DFT results

Formula & Symmetry & Case & Functional & Remark & Result & experiment \\
\hline
AlGaTb$_2$O$_6$ & P2$_1$/c & (010)-oriented surface, against: SiC & band alignment (HSE06, as a correction to r2SCAN) & about 0.5 eV less on a face of like energy; 4f levels left out & barrier for holes from cubic SiC by HSE06 1.19 eV; limiting barrier from cubic SiC by HSE06 at the most stable face 1.19 eV & - \\
Ho2Hf2O7 & Fd-3m & - & r²SCAN & - & shear modulus 105 GPa; Young's modulus 266 GPa & - \\
Be2PoTe & P3m1 & - & HSE & - & calculated band gap 2.55 eV & - \\
CoSnIrTe2S & P21 & (001) surface & r²SCAN & - & adsorption energy of whole CH4 in r2SCAN -0.15 eV & - \\
Ga$_6$Pt$_7$Na$_4$ & Im$\bar{3}$m & face: (1 0 0) & r²SCAN & - & surface energy of the lowest termination of (100) 0.42 J/m²; work function of the lowest termination of (100) 2.11 eV & - \\
Pt$_6$YTb & Fm$\bar{3}$m & - & r2SCAN+rVV10 & 4f moments left out & net magnetic moment 0.00 μB per atom & - \\
tetragonal BaO$_2$ & I4/mmm & - & r²SCAN & - & volume 16.6 Å³ per atom & volume = 16.52 Å³/atom (diffraction) \\
Cd14TiSe16 & Pma2 & interstitial Cu & r2SCAN+rVV10 & - & volume that one added Cu atom takes up 6.6 Å³; change of the cell's net moment with one Cu atom added 0.98 μB & - \\
Sm4MgRu & F-43m & - & r²SCAN & - & volume 28.1 Å³ per atom & - \\
GeS$_2$ & P4$_2$/nmc & - & r²SCAN & - & formation energy -0.36 eV per atom & GeS2 (phase not stated): formation enthalpy = -125.4 kJ/mol, or -0.4332 eV/atom (298 K) \\
AgLa$_6$Sb$_5$ & C2/m & - & r²SCAN & - & formation energy -1.28 eV per atom & - \\
AlPt$_8$ & Cmmm & (191)-oriented surface & RPBE & - & adsorption energy of H by RPBE -0.35 eV; adsorption energy of OH by RPBE 0.09 eV; adsorption energy of H less that of OH by RPBE -0.44 eV & - \\
ScH2Br & P-6m2 & - & r²SCAN & - & formation energy -1.05 eV per atom & - \\
MoBi$_2$O$_6$ & P2$_1$ & - & r2SCAN+rVV10 & - & exfoliation energy 42.7 meV/Å²; exfoliation energy without the dispersion term 25.5 meV/Å² & - \\
Al$_2$TeO$_6$ & Pbcn & (010)-oriented surface & r²SCAN & - & surface energy 1.49 J/m² & - \\
Ti$_2$Rb$_2$O$_5$ & P$\bar{4}$3m & - & r²SCAN & - & formation energy -2.77 eV per atom & - \\
Ca3ScAlSiS8 & Pc & (111) surface & r²SCAN & - & surface energy 0.65 J/m² & - \\
MgTa2N3 & P63/mcm & - & r²SCAN & - & energy of the cheapest swap of two unlike atoms 0.91 eV & - \\
CoSc$_3$Sb$_2$ & Pnma & (013)-oriented surface & r²SCAN & - & surface energy 1.02 J/m² & - \\
BiSnTa$_8$ & P4mm & - & r2SCAN+rVV10 & - & density 14.71 g/cm³; energy above competing phases 123 meV/atom; cohesive energy 7.23 eV/atom; states at Fermi level 0.87 per eV per atom & - \\
Pr$_4$O$_5$Te & P$\bar{3}$m1 & - & r²SCAN & - & volume 18.7 Å³ per atom & - \\
ZnCdCuTe$_3$ & Cm & (010)-oriented surface & r2SCAN+rVV10 & - & surface energy 0.47 J/m² & - \\
Pb$_8$TlCs$_8$Br$_{23}$ & Cm & (110)-oriented surface & r2SCAN+rVV10 & perhaps lowered by a distortion & surface energy 0.23 J/m² & - \\
Ti$_5$CN$_4$ & I4/m & - & r²SCAN & - & net magnetic moment 0.00 μB per atom & - \\
Rh2AlGe & P4/mmm & - & r²SCAN & - & density 9.25 g/cm³; energy above competing phases 179 meV/atom; cohesive energy 5.27 eV/atom; states at Fermi level 0.41 per eV per atom & - \\
W$_6$ScO$_{12}$ & R$\bar{3}$ & - & r²SCAN & - & formation energy -2.20 eV per atom & - \\
NaCu9 & P4/nmm & - & r2SCAN+rVV10 & - & formation energy 0.08 eV per atom & - \\
InAuO$_2$ & Cmcm & - & r²SCAN & - & calculated band gap 0.17 eV & - \\
Ga$_6$PtK & P4/mmm & - & GGA-PBEsol & - & volume 19.5 Å³ per atom & - \\
Al$_4$Sc$_2$Be$_2$O$_{11}$ & C2/c & - & r²SCAN & - & density 3.73 g/cm³; energy above competing phases 80 meV/atom; cohesive energy 6.54 eV/atom & - \\
ZrGeSb & P4/nmm & - & GGA-PBEsol & - & net magnetic moment 0.00 μB per atom & - \\
Hf5Hg3N3 & R3m & - & r²SCAN & - & shear modulus 71 GPa; Young's modulus 185 GPa & - \\